{"compound": "δ-caesium lead iodide", "method": "MS2", "formation enthalpy [eV atom⁻¹]": -1.05, "observed": "formation enthalpy = -538.9 kJ/mol (solution calorimetry in DMSO)"}
{"compound": "beryllium aluminium silicate (Be₃Al₂Si₆O₁₈)", "space_group": "P6/mcc", "method": "vdW-DF3-opt2", "formation enthalpy [eV atom⁻¹]": -2.98, "observed": "formation enthalpy = -9007 kJ/mol (beryl, 298 K)"}
{"compound": "SrBi2Nb2O9", "space_group": "Cmc21", "method": "HSE06, corrected for spin-orbit coupling", "theoretical lowest direct bandgap [eV]": 3.80, "observed": "band gap = 3.43 eV (powder, UV-visible absorption edge)"}
{"compound": "langbeinite-type dithallium dicadmium sulfate", "method": "r2SCANh", "mean atomic volume [Å3/atom]": 14.8, "observed": "volume = 14.69 Å³/atom (diffraction)"}
{"compound": "X2-yttrium monosilicate", "space_group": "C2/c", "method": "DFT-HSE06", "theoretical lowest direct bandgap [eV]": 6.48, "observed": "optical gap = 6.69 eV (8 K)"}
{"compound": "CeP₁₂Ru₄", "space_group": "Im3̄", "method": "rVV10", "theoretical E_gap [eV]": 0.17, "observed": "band gap = 0.08 eV (filled skutterudite, NMR)"}
{"compound": "perovskite potassium trifluoronickelate", "method": "rev-vdW-DF2", "theoretical E_gap [eV]": 1.42, "observed": "band gap = 6.2 eV (cubic perovskite, approximate value)"}
{"compound": "orthorhombic sodium fluoborate", "method": "BLYP", "formation enthalpy [eV atom⁻¹]": -3.03, "observed": "formation enthalpy = -1844.7 kJ/mol (298 K)"}
{"compound": "Ge₂MnNa₂Se₆", "space_group": "I4/mcm", "method": "r2SCAN0", "unit cell dimension a [Å]": 7.974, "lattice parameter c [Å]": 19.104, "observed": "a = 7.772, c = 19.077 Å (153 K, diffraction)"}
{"compound": "GdRh2", "space_group": "Fd-3m", "method": "vdW-DF2", "formation enthalpy [eV atom⁻¹]": -0.77, "observed": "formation enthalpy = -196.2 kJ/mol (powder, direct synthesis calorimetry)"}
{"compound": "zinc-blende beryllium monosulfide", "method": "AM05", "unit cell dimension a [Å]": 4.849, "observed": "a = 4.862 Å (zinc blende)"}
{"compound": "body-centered cubic silver(I) phosphate", "method": "revPBE+D3", "unit cell dimension a [Å]": 6.038, "observed": "a = 6.01 Å (H2_1, diffraction)"}
{"compound": "S₄Tm₂Zn", "space_group": "Pnma", "method": "rVV10", "unit cell dimension a [Å]": 13.404, "lattice parameter b [Å]": 7.805, "lattice parameter c [Å]": 6.322, "observed": "a = 13.308, b = 7.769, c = 6.285 Å (diffraction, on the paper's own axes)"}
{"compound": "O₁₈Se₅Sr₂V₃", "space_group": "Pnma", "method": "r2SCAN+D4", "mean atomic volume [Å3/atom]": 14.3, "observed": "volume = 14.57 Å³/atom (293 K, diffraction)"}
{"compound": "BaMn₂Sb₂", "space_group": "I4/mmm", "method": "DFT-HSE06", "unit cell dimension a [Å]": 4.469, "lattice parameter c [Å]": 14.467, "observed": "a = 4.397, c = 14.33 Å (tetragonal ThCr2Si2-type, single crystal, 300 K, single-crystal XRD)"}
{"compound": "YCl3", "space_group": "C2/m", "method": "BLYP", "remark": "it relaxed far from the starting structure", "mean atomic volume [Å3/atom]": 59.0, "observed": "volume = 31.05 Å³/atom (diffraction)"}
{"compound": "BaO₈SeV₂", "space_group": "Pnma", "method": "PBE0", "theoretical E_gap [eV]": 4.07, "observed": "band gap = 2.13 eV (powder, UV-vis diffuse reflectance)"}
{"compound": "tetragonal perovskite barium titanium oxide", "method": "rVV10", "formation enthalpy [eV atom⁻¹]": -3.35, "observed": "formation enthalpy = -1659.8 kJ/mol (298 K)"}
{"compound": "CaC2", "space_group": "I4/mmm", "method": "r2SCAN+D4", "unit cell dimension a [Å]": 3.852, "lattice parameter c [Å]": 6.382, "observed": "a = 3.878, c = 6.383 Å (tetragonal)"}
{"compound": "cubic indium monoarsenide", "space_group": "F4̄3m", "method": "r2SCAN+D4", "isotropic shear modulus [GPa]": 29.0, "isotropic modulus of elasticity E [GPa]": 74.8, "polycrystalline Poisson's ratio ν": 0.290, "single-crystal elastic constant C11 [GPa]": 84.2, "single-crystal elastic constant C12 [GPa]": 46.8, "single-crystal elastic constant C13 [GPa]": 46.8, "observed": "shear modulus = 28 GPa, Young's modulus = 76 GPa (polycrystal), Poisson's ratio = 0.3, C11 = 83.3 GPa (cubic, 298 K), C12 = 45.29 GPa (300 K)"}
{"compound": "Ru2TiSi", "space_group": "Fm-3m", "method": "OFR2", "mean atomic volume [Å3/atom]": 13.1}
{"compound": "Ti3O5(OH)2", "space_group": "C2/m", "method": "DFT-r2SCAN", "theoretical lowest direct bandgap [eV]": 3.61, "observed": "Ti3O5(OH)2 (layered trititanate, C2/m): band gap = 3.65 eV (nanostructure, UV-vis diffuse reflectance)"}
{"compound": "B1 samarium(II) telluride", "system": "4f states included as valence states", "method": "DFT-PBEsol", "spin moment per Sm atom [Bohr magnetons]": 5.73}
{"compound": "magnetite (ferrosoferric oxide)", "method": "rev-vdW-DF2", "unit cell dimension a [Å]": 8.330, "observed": "a = 8.394 Å (spinel)"}
{"compound": "nickel(II) chromite (NiCr₂O₄)", "space_group": "Fd3̄m", "method": "B3LYP", "theoretical lowest direct bandgap [eV]": 3.47, "observed": "optical gap = 1.8 eV (spinel, ceramic, 298 K, direct-transition plot, UV-Vis absorption)"}
{"compound": "C15 Cr₂Nb", "method": "PBE0", "spin moment per Nb atom [Bohr magnetons]": 0.00, "spin moment per Cr atom [Bohr magnetons]": 0.00}
{"compound": "NiWO4", "space_group": "P2/c", "method": "PBEsol+U", "remark": "of the electrons alone, at long wavelengths, on the crystal relaxed again in that, with a U of 6.2 eV on Ni and 6.2 eV on W", "refr. index": 2.33, "birefringence": 0.145}
{"compound": "cubic strontium difluoride", "space_group": "Fm3̄m", "method": "DFT (LDA)", "remark": "of the electrons alone, at long wavelengths", "refr. index": 1.53, "birefringence": 0.000, "observed": "refractive index = 1.4371 (at 632.8 nm)"}
{"compound": "B1 thorium(IV) carbide", "method": "DFT-HSE06", "mean atomic volume [Å3/atom]": 19.2}
{"compound": "hcp osmium", "method": "vdW-DF2", "single-crystal elastic constant C33 [GPa]": 662, "single-crystal elastic constant C44 [GPa]": 203, "single-crystal elastic constant C66 [GPa]": 207, "observed": "C33 = 819.9 GPa (single crystal, 300 K), C44 = 259.2 GPa (single crystal, 300 K), C66 = 268 GPa (single crystal)"}
{"compound": "alpha-antimony tritelluride", "method": "revPBE+D3", "remark": "without LO-TO splitting", "highest Γ-point phonon frequency [cm^-1]": 171, "observed": "highest zone-centre phonon = 166.4 cm⁻¹ (Raman)"}
{"compound": "alpha-Cd3P2", "space_group": "P42/nmc", "method": "DFT-PBEsol", "theoretical E_gap [eV]": 0.00, "observed": "band gap = 0.55 eV (tetragonal, low (cryogenic) temperature)"}